DFT results

W4Se3S3Te2 in P1, triclinic; rVV10 (remark: doubtful: it relaxed to a cell whose proportions differ from the given one's by over 8%); average volume per atom: 21.6 Å3/atom
B1 aluminium nitride; r²SCAN; average volume per atom: 8.2 Å3/atom [experiment: AlN (P63mc): volume = 10.43 Å³/atom (diffraction)]
D0a TiCu3, under uniaxial strain of -1.5% in the [100] direction; EAM (force field); average volume per atom: 13.2 Å3/atom
SrGe2Br5Cl in Cm, monoclinic; PET-OMAD-S (machine-learned potential); average volume per atom: 32.3 Å3/atom
stannite Cu2HgSnSe4 in I-42m; PBEsol; average volume per atom: 24.1 Å3/atom [experiment: volume = 24.25 Å³/atom (diffraction)]
Mo4B2SnGe in P-6m2; PBEsol; average volume per atom: 14.0 Å3/atom
RuPt2Al4 in R-3m, rhombohedral, under uniaxial strain of -2% in the [0001] direction; HSE12s+SOC; average volume per atom: 14.7 Å3/atom
ScAlSi2O7 in C2; PBEsol; average volume per atom: 10.5 Å3/atom
V3S2 in I4/mmm, tetragonal; rVV10; average volume per atom: 15.2 Å3/atom
Ge2Sn in I-4m2, tetragonal; PET-OMAD-S (machine-learned potential); average volume per atom: 26.6 Å3/atom
Ta2NbAu in P4/mmm, tetragonal; PET-MAD-S 1.6 (machine-learned potential); average volume per atom: 17.7 Å3/atom
CdGePAs in I2_12_12_1, orthorhombic; PBEsol; average volume per atom: 23.5 Å3/atom
TaPd2 in Immm, -2.25% uniaxial strain along [001]; PET-OMat-S (machine-learned potential); average volume per atom: 15.8 Å3/atom [experiment: unstrained TaPd2 (Immm): volume = 15.36 Å³/atom (diffraction)]
NbNi2Si2 in I4/mmm, tetragonal; HSE06; average volume per atom: 12.7 Å3/atom
ZrTiNi2Ge4 in P4mm, at 10 GPa; r2SCAN+rVV10; average volume per atom: 14.2 Å3/atom
C5H3ClN2O2 in P1, at 2 GPa; r2SCAN+rVV10; average volume per atom: 10.0 Å3/atom [experiment: C5H3ClN2O2 (P1) at ambient pressure: volume = 11.50 Å³/atom (100 K, diffraction)]